Computed values

| formula | symmetry | system | functional | remark | result | experiment |
|---|---|---|---|---|---|---|
| HfNbAl6 | C2/m, No. 12 | (010) surface, 3.9 Å film | r2SCAN meta-GGA | - | density of states within about 0.2 eV of the Fermi level 0.604 states/eV per atom | - |
| CoPdNi2 | C2/m | - | DFT (PBE) | - | density of states within about 0.2 eV of the Fermi level 1.253 states/eV per atom; mean Fermi velocity 2.559 10⁵ m/s; spin polarisation near the Fermi level -75.53 %; largest spin moment on one atom 1.876 μB | - |
| KLiNb2O6 | C2, No. 5 | Ti incorporated on the Nb sublattice (site 1 of 2), 1 in 6 | r2SCAN meta-GGA | - | net spin moment of the cell 1 μB; largest spin moment on one atom 0.432 μB | - |
| zirconium monosulfide | - | (110) film, about 8 Å thick, with O for the outermost S | DFT (PBE) | - | mean distance to the nearest neighbour 2.154 Å; height between the outermost atoms 4.844 Å; distance from a replaced site to the nearest atom of the rest of the film 2.021 Å | - |
| Li2BaSi | Pmmn, No. 59 | neutral vacant Ba site, 32-atom cell | DFT (PBE) | - | mean outward shift of the defect site's first shell of neighbours -0.035 Å; largest shift of a host atom 0.201 Å | - |
| Nb2CSn MAX phase | - | neutral C self-interstitial, 32-atom cell | DFT (PBE) | - | density of states within about 0.4 eV of the Fermi level 0.506 states/eV per atom | - |
| ZrTiS2Se2 | P3m1, No. 156 | I incorporated on the Se sublattice (next to 3 Zr), under -3% of biaxial strain in the (0001) plane, 1 in 8 | r2SCAN meta-GGA | - | calculated gap between filled and empty levels 0.000 eV | - |
| WMoS2Se2 | Pm | neutral Mo vacancy (site 2 of 2), 24-atom cell, from the pure elements | rVV10 | - | defect formation energy 4.9 eV | - |
| NbW | P21/m, No. 11 | (001) surface, 15.9 Å film | DFT (PBE) | - | surface energy 2.8 J/m2 | - |
| LaZnPt4 | Cmmm, No. 65 | - | SevenNet-l3i5 (machine-learned potential) | - | volume 19 Å³/atom | - |
| lead zirconate titanate 50/50 | P4mm, No. 99 | neutral Zr-on-Pb antisite (site 2 of 2), 30-atom cell | DFT (PBEsol) | - | calculated widest gap near the Fermi level 2.448 eV; calculated gap between filled and empty levels 0.000 eV | - |
| Mg4SSeTe2 | Amm2 | Br substituting for S, 1 in 4 | DFT (PBEsol) | - | lattice constant a 8.798 Å; lattice constant b 8.710 Å; lattice constant c 12.23 Å; mean distance from the doped site to its 4 nearest neighbours 2.836 Å; change in volume per atom 2.713 % | - |
| Sn4C3Ge | R3m, No. 160 | - | PW91 | - | density of states within about 0.4 eV of the Fermi level 0.147 states/eV per atom | - |
| In2PSb | R3m, No. 160 | (11-20) surface, 8.9 Å film | PET-OMat-S (machine-learned potential) | - | surface energy 0.3 J/m2 | - |
| Ga8Se5S3 | - | sheet | DFT (PBEsol) | - | lattice constant a 3.691 Å; lattice constant b 12.77 Å; height between the outermost atoms 4.891 Å | - |
| CoCuAl4 | P4/mmm, No. 123 | neutral Co-on-Al antisite, 24-atom cell | DFT (PBEsol) | - | density of states within about 0.4 eV of the Fermi level 0.502 states/eV per atom | - |
| CdZnO2 | P3m1, No. 156 | In incorporated on the Cd sublattice (site 2 of 2), 1 in 8 | PET-OMat-S (machine-learned potential) | - | substitution energy -1.0 eV | - |
| ZrOSe | P213, No. 198 | (001) surface, 5.8 Å film | DFT (PBEsol) | - | electron affinity 3.4 eV | - |
| matteuccite (NaH3SO5) | - | - | DFT-LDA | - | volume 10 Å³/atom | volume 10.83 Å³/atom (diffraction) |
| lanthanum tritelluride | Cmcm, No. 63 | - | SevenNet-0 (machine-learned potential) | doubtful: it includes the strain energy of another functional's geometry | energy of formation -1.1 eV/atom | - |
| zinc blende titanium(IV) carbide | F-43m, No. 216 | N incorporated on the C sublattice, 25% N | DFT (PBEsol) | doubtful | net spin moment of the cell 0.053 μB; largest spin moment on one atom 0.007 μB | - |
| trisilicon tetranitride | - | (0001) film, about 7 Å thick, with Sb for the outermost N | DFT-LDA | - | electron affinity 3.9 eV | - |
| As2Sb2SeTeS4 | - | sheet | MACE-MPA-0 (machine-learned potential) | doubtful: it relaxed to a cell whose proportions differ from the given one's by over 8% | energy of formation -0.1 eV/atom | - |
| HfWO4 | Cmmm, No. 65 | (010) surface, 6.9 Å film | MACE-MPA-0 (machine-learned potential) | - | surface energy 0.9 J/m2 | - |
| Mg2SnGeO6 | R3, No. 146 | - | r2SCAN meta-GGA | - | volume 10 Å³/atom | - |
| cubic perovskite lead titanium oxide | - | - | DFT (PBEsol) | - | volume 12 Å³/atom | PbTiO3 (P4mm): volume 12.62 Å³/atom (298 K, diffraction) |
| Pb2TeSe | - | sheet | DFT (PBE) | - | ionization energy 4.5 eV | - |
| TiZrPTe2 | R3m, No. 160 | - | LDA (VWN) | - | density of states within about 0.2 eV of the Fermi level 0.453 states/eV per atom | - |
| ZrTi4N5 | Immm, No. 71 | (001) surface, 15.2 Å film | r2SCAN meta-GGA | - | calculated band gap 0.0 eV | - |
| Ru2FeSn | Fm-3m, No. 225 | (110) surface, 8.7 Å film | WC | - | calculated band gap 0.0 eV | - |
| Ir2PtCu2Al3 | Cmm2, No. 35 | Fe incorporated on the Pt sublattice, 1 in 4 | DFT (PBE) | - | density of states within about 0.4 eV of the Fermi level 0.422 states/eV per atom; spin polarisation near the Fermi level -7.56 %; net spin moment of the cell 2.948 μB; largest spin moment on one atom 2.734 μB | - |
| nickel subsulphide | R32, No. 155 | (10-11) surface, 12.0 Å film | DFT (PBEsol) | - | calculated band gap 0.0 eV | bulk Ni3S2 (R32): band gap 0 eV (a metal, no gap) |